Simulation summary

rock-salt calcium selenide by BEEF-vdW => zone-center TO phonon frequency 160 1/cm [lab value: zone-centre TO phonon = 168 cm⁻¹]
Ba₂HgS₅ in Pnma by HSE06 hybrid DFT => mean atomic volume 28.2 Å3/atom [lab value: volume = 27.67 Å³/atom (293 K, diffraction)]